First-principles data

compound  space group  case  method  remark  result  measured
B2NAs  P-4m2, no. 115  arsenic-site sulfur, 25% S doping  GFN1-xTB (tight binding)  -  calculated width of the largest electronic gap close to E_F 1.264 eV; calculated E_gap (HOMO-LUMO) 0.000 eV  -
Ga5AlN6  R3, no. 146  nitrogen-site carbon (site 2 of 4), 1 of 24 replaced  PBEsol  doubtful: the moment doesn't fit the electron count, so bands are partly filled on this k-mesh  calculated width of the largest electronic gap close to E_F 2.057 eV; calculated E_gap (HOMO-LUMO) 0.000 eV  -
Sn3S2Se4  P3m1, no. 156  tin-site bismuth (site 2 of 3), 1 of 12 replaced  r2SCAN+D3(BJ)  -  calculated width of the largest electronic gap close to E_F 0.476 eV; calculated E_gap (HOMO-LUMO) 0.000 eV  -
ZrTi2GeO8  Pm, no. 6  -  PBE  -  calculated width of the largest electronic gap close to E_F 2.814 eV; calculated E_gap (HOMO-LUMO) 2.814 eV  -
GaAl2AsSb2  Cm  neutral Al vacancy, 30-atom cell  r2SCAN  -  calculated width of the largest electronic gap close to E_F 0.643 eV; calculated E_gap (HOMO-LUMO) 0.000 eV  -
Cs6CdZnBr10  I-42m, no. 121  neutral bromine monovacancy (next to 8 Br and 6 Cs), supercell of 36 atoms  HSE06  -  calculated width of the largest electronic gap close to E_F 3.934 eV; calculated E_gap (HOMO-LUMO) 0.000 eV; total spin moment m_s of the cell 1 μB; largest atomic spin magnetic moment 0.097 μB  -
Al6PAs3Sb2  P1  S substituting for As (site 3 of 3), 1 in 6  PBEsol0  -  calculated width of the largest electronic gap close to E_F 0.658 eV; calculated E_gap (HOMO-LUMO) 0.000 eV  -
ordered Hf0.75Ti0.25Se2  -  freestanding sheet  HSE06  -  calculated width of the largest electronic gap close to E_F 0.905 eV; calculated E_gap (HOMO-LUMO) 0.905 eV  -
ordered W0.5Mo0.5Se2  P-6m2, no. 187  neutral selenium monovacancy (next to 3 W), +0.75% biaxial strain in the (0001) plane, 24-atom supercell  HSE06  -  calculated width of the largest electronic gap close to E_F 1.015 eV; calculated E_gap (HOMO-LUMO) 1.015 eV  W0.5Mo0.5Se2 (monolayer, P63/mmc): optical gap = 1.65 eV (monolayer, 12 K, photoluminescence)
ordered Cd0.2Hg0.8S  I-4m2, no. 119  -  HSEsol  -  calculated width of the largest electronic gap close to E_F 0.596 eV; calculated E_gap (HOMO-LUMO) 0.596 eV  -
BN  F-43m, no. 216  boron-site zinc, 12.5% Zn doping  B3LYP  -  calculated width of the largest electronic gap close to E_F 4.831 eV; calculated E_gap (HOMO-LUMO) 0.000 eV  undoped BN (cubic, F-43m): band gap = 6.4 eV
Ga5AlAs6  R3, no. 146  -  r2SCAN  -  calculated width of the largest electronic gap close to E_F 1.089 eV; calculated E_gap (HOMO-LUMO) 1.089 eV  -
Ga2AlAs3  P2_1, no. 4  neutral gallium-on-aluminum antisite, supercell of 24 atoms  LDA  -  calculated width of the largest electronic gap close to E_F 0.599 eV; calculated E_gap (HOMO-LUMO) 0.599 eV  -
ordered K0.8Na0.2Cl  C2/m, no. 12  neutral lithium in an interstitial position, supercell of 30 atoms  PBE+D3(BJ)  -  calculated width of the largest electronic gap close to E_F 5.104 eV; calculated E_gap (HOMO-LUMO) 0.000 eV  -
Cd5ZnS3Se3  P3m1, no. 156  -  PBE0  -  calculated width of the largest electronic gap close to E_F 2.278 eV; calculated E_gap (HOMO-LUMO) 2.278 eV  -
SnGe2Te3  Cm, no. 8  tin-site bismuth, 1 of 4 replaced  vdW-DF2  -  calculated width of the largest electronic gap close to E_F 0.488 eV; calculated E_gap (HOMO-LUMO) 0.000 eV  -
HfSiO4  Cmmm, no. 65  -  r2SCAN  -  calculated width of the largest electronic gap close to E_F 2.408 eV; calculated E_gap (HOMO-LUMO) 2.408 eV  HfSiO4 (amorphous): band gap = 6.0 eV
TiSiC2  R3m, no. 160  carbon-site phosphorus (next to 3 Si and 1 Ti), 7.14% P doping  HSE06  -  calculated width of the largest electronic gap close to E_F 1.746 eV; calculated E_gap (HOMO-LUMO) 0.000 eV  -
Bi4Sb2Te9  -  freestanding sheet  HSE06  -  calculated width of the largest electronic gap close to E_F 1.180 eV; calculated E_gap (HOMO-LUMO) 1.180 eV  -
GeSi3O8  Cmmm  -  PBE  -  calculated width of the largest electronic gap close to E_F 3.582 eV; calculated E_gap (HOMO-LUMO) 3.582 eV  -
vacancy-ordered double perovskite Cs2SnCl6  -  -  RPBE+D3  doubtful  calculated width of the largest electronic gap close to E_F 2.963 eV  optical gap = 4.66 eV (diffuse reflectance)
ZrTiO4  I-4m2  -  HSE06  -  calculated width of the largest electronic gap close to E_F 3.677 eV; calculated E_gap (HOMO-LUMO) 3.677 eV  ZrTiO4 (alloy, Pbcn): band gap = 3.65 eV (diffuse reflectance at room temperature)
Ga4PAs3  Amm2  neutral Ga vacancy (next to 4 As), 32-atom cell  PBE  -  calculated width of the largest electronic gap close to E_F 0.582 eV; calculated E_gap (HOMO-LUMO) 0.000 eV  Ga4PAs3 (alloy, F-43m): band gap = 1.72 eV (film, photoluminescence)
Ge2Si  Cm, no. 8  neutral silicon-on-germanium antisite (next to 4 Ge), supercell of 30 atoms  PBEsol  -  calculated width of the largest electronic gap close to E_F 0.514 eV; calculated E_gap (HOMO-LUMO) 0.514 eV  -